Calculated properties

According to GW (G0W0 from PBE), SnSi₃ in P4̄m2 has a calculated smallest direct gap of 0.915 eV. Experimentally, unstrained SnS (orthorhombic, Pnma) has a smallest direct gap of 1.3 eV. At the DFT (LDA) level, SnS in Cmcm (at the lattice parameters of SnSe) shows a calculated smallest direct gap of 0.710 eV. At the DFT (PBE) level, CaHfO₂ in R3m (at the lattice parameters of SrHfO₂) shows a calculated smallest direct gap of 0.596 eV. According to DFT (r2SCAN), MgZnSe₂ in P3m1 (+2.4% equibiaxial strain in (0001), other strain components zero) has a calculated smallest direct gap of 1.893 eV. At the HSE06@PBE level, ZnGe₃O₇ in C2 shows a calculated smallest direct gap of 4.221 eV. In the lab, CaF2 (Fm-3m) shows a smallest direct gap of 12.1 eV (far-UV reflectance). According to PW91, CaF₂ in P4₂/mnm has a calculated smallest direct gap of 6.804 eV. At the DFT (LDA) level, HfSiO₄ in I4₁/a (at the lattice parameters of HfGeO₄) shows a calculated smallest direct gap of 4.821 eV. At the DFT (PBE) level, MnHfO₃ in R3̄ shows a calculated smallest direct gap of 2.418 eV. Measurements on H3InO3 (Im-3) find a band gap of 5.17 eV. At the DFT (LDA) level, H₃InO₃ in P2₁/c shows a calculated smallest direct gap of 2.884 eV. When unstrained PbBr2 (Pnma) is measured, the optical gap is 3.97 eV (8 K, polarized reflectance). According to HSE06@PBE, PbBr₂ in P4₂/mnm (+1% equibiaxial strain in (001), other strain components zero) has a calculated smallest direct gap of 3.340 eV. According to HSE06@PBE, T2-MgAl₂C₂ (+2.4% equibiaxial strain in (0001), other strain components zero) has a calculated smallest direct gap of 3.690 eV. In experiments on NaF (Fm-3m), the band gap is 11.5 eV. At the HSEsol level, B1 NaF shows a calculated smallest direct gap of 8.392 eV. In the lab, CdZn3O4 (alloy, P63mc) shows a band gap of 2.46 eV (film, near-band-edge luminescence). At the DFT (r2SCAN) level, CdZn₃O₄ in Pm shows a calculated smallest direct gap of 0.760 eV. At the DFT (PBE) level, Sr2GaSbO6 in I4/m shows a calculated smallest direct gap of 1.284 eV. According to GW (G0W0 from PBE), AlBN₂ in P3m1 has a calculated smallest direct gap of 6.635 eV. At the HSE06@PBE level, ZrGeSi₄N₈ in R3m shows a calculated smallest direct gap of 2.626 eV. At the vdW-DF-cx level, a sheet of GeS2 (+3% uniaxial strain in its plane, at right angles to a shortest lattice vector) shows a calculated smallest direct gap of 1.373 eV. According to B3LYP, Ag₂Cu₂OS in Cmm2 (under uniaxial strain of -2% in the [100] direction) has a calculated smallest direct gap of 2.192 eV. According to DFT (LDA), In₃Ga₃Al₂N₈ in Cm (+3% equibiaxial strain in (100)) has a calculated smallest direct gap of 0.823 eV. According to DFT (r2SCAN), Ba₂HfPbO₆ in P4/mmm (under uniaxial strain of +3% in the [100] direction) has a calculated smallest direct gap of 0.774 eV. At the r2SCAN0 level, Tl₃VSe₄ in I4̄3m (-4.5% equibiaxial strain in (001)) shows a calculated smallest direct gap of 2.748 eV. In the lab, Mg0.25Zn0.75O (alloy, wurtzite, P63mc) shows a band gap of 3.8 eV (film, 300 K, optical absorption). At the PBEsol+D3 level, MgZn₃O₄ in Pm shows a calculated smallest direct gap of 1.252 eV. At the r2SCANh level, HfSnO₄ in P4̄m2 shows a calculated smallest direct gap of 3.531 eV. At the HSE06@PBE level, GaAl₃B₂N₆ in P3m1 (under 12 GPa) shows a calculated smallest direct gap of 5.368 eV.